Computed values

Crystal  Space group  Case  Method  Result  lab value
Ga2Al2B3N7  R3m  -  r²SCAN  mass per unit volume 4.379 g/cm³; average nearest-neighbor distance 1.700 Å; unit cell dimension a 2.914 Å; c lattice constant 50.11 Å; average distance from the N site to its first coordination shell 1.785 Å  -
tetragonal LaAg2Sn2  I4/mmm  -  revTPSS  electronic DOS in a window of about ±0.2 eV centered on the Fermi energy 0.268 states/eV per atom  -
Pb3Ge5Se2Te6  Cm  +1% uniaxial strain along [100]  sX-LDA  computed VBM–CBM gap 0.57 eV  -
cubic antiperovskite Sr3SiO  Pm-3m  -  HSEsol  computed VBM–CBM gap 0.21 eV  Sr3SiO (Pnma): optical gap 0.84 eV (from a Tauc plot for a direct gap, at room temperature, by diffuse reflectance, on a pressed powder)